Simulation summary

Compound  Space group  Case  experiment  Theory  Remark  Result
Mg₂Cd₂S₃Se  Cmmm  neutral selenium-site vacancy (VSe), cell size N_atoms = 32  -  DFT (LDA)  -  calculated largest energy gap near the Fermi level 0.715 eV; calculated ε(lowest unoccupied) − ε(highest occupied) 0.715 eV
InAl₄N₅  I4̄  nitrogen-site carbon (CN) (next to 3 Al and 1 In), sublattice concentration 1/20  Al0.8In0.2N (alloy, P63mc): band gap 4.24 eV (film, along c, 300 K, spectroscopic ellipsometry)  hybrid DFT (HSE06)  doubtful: the cell isn't fully relaxed  calculated largest energy gap near the Fermi level 2.019 eV; calculated ε(lowest unoccupied) − ε(highest occupied) 1.431 eV; net magnetic moment of the simulation cell (spin only) 1 μ_B; largest atomic spin magnetic moment 0.420 μ_B
CdBi₂PbO₆  R3  oxygen-site nitrogen (NO) (site 1 of 2), sublattice concentration 1/24  -  DFT (PBEsol)  doubtful  calculated largest energy gap near the Fermi level 0.960 eV
rhombohedral silver fulminate (AgNCO)  -  -  -  hybrid DFT (HSE06)  -  calculated largest energy gap near the Fermi level 4.235 eV; calculated ε(lowest unoccupied) − ε(highest occupied) 4.235 eV
inverse spinel copper(II) gallate  Imma  -  CuGa2O4 (amorphous): optical gap 3.59 eV (film, as-deposited by RF sputtering, not crystallized, Tauc plot)  hybrid DFT (HSE06)  -  calculated largest energy gap near the Fermi level 3.062 eV; calculated ε(lowest unoccupied) − ε(highest occupied) 3.062 eV; largest atomic spin magnetic moment 0.767 μ_B
InGa₃P₂As₂  Amm2  arsenic-site sulfur (SAs), sublattice concentration 1/8  -  DFT (LDA)  -  calculated largest energy gap near the Fermi level 0.248 eV; calculated ε(lowest unoccupied) − ε(highest occupied) 0.000 eV
CaAlSiO4F  C2/c  Sb substituting for Si, 1 in 4  -  DFT (LDA)  -  calculated largest energy gap near the Fermi level 2.474 eV; calculated ε(lowest unoccupied) − ε(highest occupied) 0.178 eV
Mg2Cd3HgS6  Cm  neutral Hg-on-Mg antisite (site 2 of 2), 36-atom cell  -  DFT (r2SCAN)  -  calculated largest energy gap near the Fermi level 1.601 eV; calculated ε(lowest unoccupied) − ε(highest occupied) 1.601 eV
In₂GaAlP₄  Pc  neutral phosphorus-site vacancy (VP) (next to 1 Ga and 3 In), cell size N_atoms = 32  undoped Al0.25Ga0.25In0.5P (alloy, F-43m): band gap 2.25 eV (disordered alloy, at direct-indirect crossover composition)  hybrid DFT (HSE06)  -  calculated largest energy gap near the Fermi level 1.116 eV; calculated ε(lowest unoccupied) − ε(highest occupied) 0.000 eV
zinc silicate-II  -  -  Zn2SiO4 (willemite, R-3): band gap 5.4 eV  hybrid DFT (HSE06)  -  calculated largest energy gap near the Fermi level 4.744 eV; calculated ε(lowest unoccupied) − ε(highest occupied) 4.744 eV
LaY₄LuO₉  Cm  oxygen-site sulfur (SO) (next to 2 La and 3 Y), sublattice concentration 1/27  -  hybrid DFT (HSE06)  -  calculated largest energy gap near the Fermi level 5.034 eV; calculated ε(lowest unoccupied) − ε(highest occupied) 5.034 eV
Cd3ZnO4  Pmn21  -  Cd3ZnO4 (alloy, Fm-3m): optical gap 2.8 eV  hybrid DFT (HSE06)  -  calculated largest energy gap near the Fermi level 1.319 eV; calculated ε(lowest unoccupied) − ε(highest occupied) 1.319 eV
MgZnGa₄O₈  R3m  -  Zn0.5Mg0.5Ga2O4 (alloy, spinel, Fd-3m): optical gap 4.75 eV (single crystal, 298 K, direct, from α² extrapolation, optical absorption)  hybrid DFT (HSE06)  -  calculated largest energy gap near the Fermi level 4.010 eV; calculated ε(lowest unoccupied) − ε(highest occupied) 4.010 eV
SrAg2Te2  P-3m1  neutral Sr interstitial, 45-atom cell  -  DFT (PBEsol)  -  calculated largest energy gap near the Fermi level 0.666 eV; calculated ε(lowest unoccupied) − ε(highest occupied) 0.000 eV
Sc₂InAlN₄  R3m  nitrogen-site phosphorus (PN) (next to 3 Al and 3 In), sublattice concentration 1/16  -  DD-PBE0  -  calculated largest energy gap near the Fermi level 1.498 eV; calculated ε(lowest unoccupied) − ε(highest occupied) 1.498 eV
Cd₇ZnS₈  Imm2  neutral cadmium-site vacancy (VCd) (site 3 of 4), cell size N_atoms = 32  -  PBEsol+U  -  calculated largest energy gap near the Fermi level 0.209 eV; calculated ε(lowest unoccupied) − ε(highest occupied) 0.000 eV